Calculated properties

PET-OMat-S+D3(BJ) (machine-learned potential) run on AlAsO4 (Cmmm, No. 65) (remark: without LO-TO splitting) finished: highest phonon wavenumber at q = 0 (without LO–TO splitting) = 819 cm-1
PET-OMat-S (machine-learned potential) run on Li2CdSnTe4 (I-42m, No. 121) (remark: without LO-TO splitting) finished: highest phonon wavenumber at q = 0 (without LO–TO splitting) = 309 cm-1
rev-vdW-DF2 run on SbSeI (P3m1) (remark: without LO-TO splitting) finished: highest phonon wavenumber at q = 0 (without LO–TO splitting) = 193 cm-1; vs experimental value: SbSeI (Pnma): highest zone-centre phonon = 206 cm⁻¹ (film, Raman scattering)
DFT (PBEsol) run on defect chalcopyrite CdIn2Te4 (I-4, No. 82), at 3 GPa (remark: without LO-TO splitting) finished: highest phonon wavenumber at q = 0 (without LO–TO splitting) = 190 cm-1; vs experimental value: CdIn2Te4 (I-42m) at ambient pressure: highest zone-centre phonon = 169 cm⁻¹ (infrared reflectivity)
DFT (PBEsol) run on CdZn3S3Te (Cm, No. 8), +3% uniaxial strain along [100], other dimensions held (remark: without LO-TO splitting) finished: highest phonon wavenumber at q = 0 (without LO–TO splitting) = 287 cm-1
hybrid DFT (HSE06) run on Ge2Sn4SiC (Amm2), +1.6% uniaxial strain along [100] (remark: without LO-TO splitting) finished: highest phonon wavenumber at q = 0 (without LO–TO splitting) = 516 cm-1
PET-MAD-S 1.6 (machine-learned potential) run on In3Al2Sb2As3 (R3m, No. 160), +2% uniaxial strain along [1-100], other dimensions held (remark: without LO-TO splitting) finished: highest phonon wavenumber at q = 0 (without LO–TO splitting) = 351 cm-1
MACE-MPA-0 (machine-learned potential) run on Ni3Cu2 (R-3m, No. 166), at 8 GPa (remark: without LO-TO splitting) finished: highest phonon wavenumber at q = 0 (without LO–TO splitting) = 286 cm-1
SevenNet-l3i5 (machine-learned potential) run on Ba2CaTe3 (P-3m1, No. 164) (remark: without LO-TO splitting) finished: highest phonon wavenumber at q = 0 (without LO–TO splitting) = 157 cm-1
DFT (PBEsol) run on TiZn5 (Cmmm, No. 65) (remark: without LO-TO splitting) finished: highest phonon wavenumber at q = 0 (without LO–TO splitting) = 271 cm-1
SevenNet-0 (machine-learned potential) run on CdAlSiN3 (P21) (remark: without LO-TO splitting) finished: highest phonon wavenumber at q = 0 (without LO–TO splitting) = 851 cm-1
hybrid DFT (HSE06) run on Ta2AlC MAX phase (P63/mmc, No. 194), -3% biaxial strain in the (11-20) plane, other dimensions held (remark: without LO-TO splitting) finished: highest phonon wavenumber at q = 0 (without LO–TO splitting) = 753 cm-1
hybrid DFT (HSE06) run on HfNi5 (Cmmm, No. 65) (remark: without LO-TO splitting) finished: highest phonon wavenumber at q = 0 (without LO–TO splitting) = 259 cm-1
PET-MAD-S 1.6 (machine-learned potential) run on Au3Cu5 (Cmmm), at 3 GPa (remark: without LO-TO splitting) finished: highest phonon wavenumber at q = 0 (without LO–TO splitting) = 212 cm-1
DFT (PBEsol) run on Hg5ZnS2Te4 (P3m1) (remark: without LO-TO splitting) finished: highest phonon wavenumber at q = 0 (without LO–TO splitting) = 294 cm-1
PET-MAD-S 1.6 (machine-learned potential) run on Mg3BeS2Se2 (R3m) (remark: without LO-TO splitting) finished: highest phonon wavenumber at q = 0 (without LO–TO splitting) = 614 cm-1
DFT (r2SCAN) run on BaSr2CaTe4 (P2/m) (remark: without LO-TO splitting) finished: highest phonon wavenumber at q = 0 (without LO–TO splitting) = 166 cm-1
DFT (PBEsol) run on GaAlN2 (R-3m, No. 166), at 1.5 GPa (remark: without LO-TO splitting) finished: highest phonon wavenumber at q = 0 (without LO–TO splitting) = 689 cm-1
hybrid DFT (HSE06) run on ScRhAu2 (P4/mmm, No. 123), +3% uniaxial strain along [110] (remark: without LO-TO splitting) finished: highest phonon wavenumber at q = 0 (without LO–TO splitting) = 223 cm-1
DFT (PBEsol) run on TaNbRu4Ni2 (I4/mmm, No. 139) (remark: without LO-TO splitting) finished: highest phonon wavenumber at q = 0 (without LO–TO splitting) = 255 cm-1
DFT (r2SCAN) run on CsLi5Bi2 (P3m1, No. 156) (remark: without LO-TO splitting) finished: highest phonon wavenumber at q = 0 (without LO–TO splitting) = 430 cm-1
DFT (r2SCAN) run on Fe3N (P6322) (remark: without LO-TO splitting) finished: highest phonon wavenumber at q = 0 (without LO–TO splitting) = 568 cm-1
PET-OMat-S (machine-learned potential) run on YBiV2O8 (I-4m2, No. 119) (remark: without LO-TO splitting) finished: highest phonon wavenumber at q = 0 (without LO–TO splitting) = 853 cm-1
DFT (PBEsol) run on Ba2CdB2O6 (C2/m), +1% uniaxial strain along [010] (remark: without LO-TO splitting) finished: highest phonon wavenumber at q = 0 (without LO–TO splitting) = 1217 cm-1
MACE-MPA-0 (machine-learned potential) run on Ca2PdZn3 (R-3m, No. 166) (remark: without LO-TO splitting) finished: highest phonon wavenumber at q = 0 (without LO–TO splitting) = 167 cm-1
DFT (PBEsol) run on Tl2PdCl3Br (Amm2, No. 38), +1.6% uniaxial strain along [001], other dimensions held (remark: without LO-TO splitting) finished: highest phonon wavenumber at q = 0 (without LO–TO splitting) = 327 cm-1
PET-OMat-S (machine-learned potential) run on In4Ga2As3Sb3 (P3m1, No. 156), -1% uniaxial strain along [1-100] (remark: without LO-TO splitting) finished: highest phonon wavenumber at q = 0 (without LO–TO splitting) = 227 cm-1
DFT (r2SCAN) run on ZrTiPd2Cu2In2 (P-4m2) (remark: without LO-TO splitting) finished: highest phonon wavenumber at q = 0 (without LO–TO splitting) = 218 cm-1
MACE-MPA-0 (machine-learned potential) run on IrPtCuAl (F-43m) (remark: without LO-TO splitting) finished: highest phonon wavenumber at q = 0 (without LO–TO splitting) = 274 cm-1
DFT (PBEsol) run on AuBiIn (F-43m) (remark: without LO-TO splitting) finished: highest phonon wavenumber at q = 0 (without LO–TO splitting) = 99 cm-1
DFT (PBEsol) run on ScZrZnCd (I4/mmm, No. 139) (remark: without LO-TO splitting) finished: highest phonon wavenumber at q = 0 (without LO–TO splitting) = 250 cm-1
hybrid DFT (HSE06) run on MgSiF6 (Fm-3m, No. 225) (remark: without LO-TO splitting) finished: highest phonon wavenumber at q = 0 (without LO–TO splitting) = 748 cm-1